Pb2CdTe3 (space group P-3m1) was studied in DFT (PBEsol) (remark: without LO-TO splitting), where its maximum zone-center phonon frequency (no LO-TO splitting) equals 119 cm-1. Within DFT (PBEsol), TiWN (space group P3m1) (remark: without LO-TO splitting) is found to have a maximum zone-center phonon frequency (no LO-TO splitting) of 613 cm-1. Si2GeSn (space group Pmm2) (+2.25% (001) biaxial strain, out-of-plane dimension fixed) was studied in GFN1-xTB (tight binding) (remark: without LO-TO splitting), where its maximum zone-center phonon frequency (no LO-TO splitting) equals 414 cm-1. zinc-blende ZnSe (space group F-43m) (+2.4% biaxial strain in the (001) plane, other dimensions held) was studied in DFT (PBE) (remark: without LO-TO splitting), where its maximum zone-center phonon frequency (no LO-TO splitting) equals 200 cm-1. In experiments on unstrained ZnSe (zincblende, F-43m), the highest zone-centre phonon is 207 cm⁻¹ (Raman scattering). Within r2SCAN meta-GGA, B2 PdCu (space group Pm-3m) (+2% uniaxial strain along [110], other dimensions held) (remark: without LO-TO splitting) is found to have a maximum zone-center phonon frequency (no LO-TO splitting) of 214 cm-1. Within PET-OMAD-S (machine-learned potential), Sc2Ge (space group P63/mmc) (remark: without LO-TO splitting) is found to have a maximum zone-center phonon frequency (no LO-TO splitting) of 259 cm-1. Within r2SCAN meta-GGA, gamma-TiAl (biaxially strained by -3% in the (001) plane) (remark: without LO-TO splitting) is found to have a maximum zone-center phonon frequency (no LO-TO splitting) of 314 cm-1. Within PET-OMAD-S (machine-learned potential), AlWCN (space group P3m1) (remark: without LO-TO splitting) is found to have a maximum zone-center phonon frequency (no LO-TO splitting) of 723 cm-1.